Computed values

NbSe2, sheet / GGA-PBE / enthalpy of formation: -0.87 eV per atom
2H-copper(I) aluminate / GGA-PBEsol / minimum optical phonon frequency ω_min at the Γ point (imaginary modes negative): 72.42 cm^-1 / average high-frequency dielectric constant: 5.652 / zero-frequency electronic refractive index (directional average): 2.377 / refractive index difference n_e − n_o: -0.347; vs experiment: CuAlO2 (R-3m): electronic permittivity = 3.6 (single crystal, along c, refractive index from interference fringes)
NaLiI6O16 (P-4) / r²SCAN / cell volume per atom: 15.5 Å3/atom
orthorhombic Mg3Mn4O7 (Immm), -1.2% isotropic strain within the (100) plane / PET-OMat-S (machine-learned potential) / cell volume per atom: 10.6 Å3/atom